DFT results

[HSEsol] orthorhombic Al₅PAs₃Sb in Imm2, (010) facet, 6.1 Å film (remark: doubtful: the cell's symmetry or starting geometry may have kept it from a lower structure): electron affinity = 5.0 eV
[DFT (PBE)] wulfenite (lead molybdenum oxide), (001) facet, 15.4 Å film: electron affinity = 4.4 eV
[DFT (PBEsol)] aluminium antimonide, (110) facet, 8.7 Å film: electron affinity = 4.2 eV; vs measured: electron affinity = 3.65 eV (single crystal, (110) face, photoelectric threshold minus gap)
[rVV10] β-indium(II) selenide, atomically thin sheet, 2 layers: electron affinity = 5.0 eV; vs measured: InSe (layered, R3m): electron affinity = 4.45 eV (few layers)
[r2SCAN+rVV10] rhombohedral CdPbSSe in R3m, (112̄0) facet, 4.2 Å film: electron affinity = 3.3 eV
[DFT (PBE)] antifluorite dirubidium selenide, (111) facet, 13.8 Å film: electron affinity = 1.3 eV
[DFT (PBEsol)] rhombohedral CdMgSTe in R3m, (112̄0) facet, 6.5 Å film: electron affinity = 3.8 eV
[DFT (PBE)] titanous chloride, atomically thin sheet: electron affinity = 5.1 eV
[HSE03] Bi₂OS₂, atomically thin sheet: electron affinity = 4.0 eV
[DFT (r2SCAN)] wurtzite gallium(III) antimonide, (101̄0) facet, 7.5 Å film: electron affinity = 4.0 eV; vs measured: GaSb (cubic, F-43m): electron affinity = 4.06 eV (300 K)
[PBE+D3] monoclinic Cd₄S₃Se in Cm, (010) facet, 10.6 Å film: electron affinity = 4.1 eV
[r2SCAN+D3(BJ)] trigonal In₂TeSe in P3m1, atomically thin sheet, 1 layer (remark: doubtful): electron affinity = 4.3 eV
[HSEsol] orthorhombic Al₅P₃As₂ in Imm2, (100) facet, 5.9 Å film: electron affinity = 5.1 eV
[DFT (PBE)] Ca3BN3 in P4/mmm, (110) surface, 5.0 Å film: electron affinity = 1.3 eV
[hybrid DFT (HSE06)] orthorhombic Hg₂SeTe in Pmc2₁, (110) facet, 7.7 Å film: electron affinity = 4.2 eV
[PW91] GaInN₂, (112̄0) surface slab, about 8 Å thick (on the ordered crystal's own axes), with Sc for the outermost In: electron affinity = 2.8 eV
[RPBE+D3] tetragonal lithium tetraselenophosphate in I4̄2m, (100) facet, 11.9 Å film: electron affinity = 3.8 eV
[PBE+D3] Sn₃ZnO₄, atomically thin sheet (remark: doubtful): electron affinity = 2.5 eV
[HSE06@PBE] tetragonal bismuth oxyselenide in I4/mmm, (101) facet, 11.2 Å film: electron affinity = 3.1 eV
[DFT (PBE)] trigonal ZnAgCeAs₂ in P3m1, (112̄0) facet, 6.5 Å film: electron affinity = 3.6 eV
[PBE+D3(BJ)] gallium monophosphide, (110) facet, 3.8 Å film: electron affinity = 3.6 eV; vs measured: electron affinity = 3.45 eV (single crystal, (110) face, cleaved surface, approximate preliminary value, photoemission)
[DFT-LDA] trigonal HgMgSe₂ in P3m1, (112̄0) facet, 4.3 Å film: electron affinity = 4.0 eV
[DFT (PBEsol)] orthorhombic SnTiSe₄ in Imma, (110) facet, 7.8 Å film: electron affinity = 5.5 eV
[DFT-LDA] cubic rubidium fluoride in Fm3̄m, (001) facet, 8.2 Å film: electron affinity = 1.0 eV
[HSE06@PBE] rock-salt rubidium chloride, (001) facet, 13.1 Å film: electron affinity = 1.0 eV; vs measured: RbCl (Fm-3m): electron affinity = 0.5 eV (film, photoelectric yield with synchrotron radiation)
[PBE+D4] tetragonal Rb₂BrI in P4/mmm, (110) facet, 7.1 Å film: electron affinity = 1.6 eV
[DFT (r2SCAN)] rhombohedral Mg₂SSe in R3̄m, (112̄0) facet, 9.4 Å film: electron affinity = 3.4 eV
[HSE03] rhombohedral Hf₂N₂ClBr in R3m, atomically thin sheet, 3 layers (remark: doubtful): electron affinity = 3.9 eV
[rev-vdW-DF2] SnSb2Te4 in R-3m, sheet, 2 layers: electron affinity = 4.5 eV
[hybrid DFT (HSE06)] 3R-molybdenum(IV) sulfide, atomically thin sheet, 1 layer (remark: doubtful: the step to a band edge, which was taken from another method's bands, may not hold here): electron affinity = 4.0 eV; vs measured: MoS2 (P63/mmc): electron affinity = 4 eV
[DFT-LDA] orthorhombic Cu₂ClBr in Pmc2₁, (010) facet, 13.2 Å film: electron affinity = 4.4 eV
[hybrid DFT (HSE06)] Bi₂Te₂Se, atomically thin sheet: electron affinity = 4.5 eV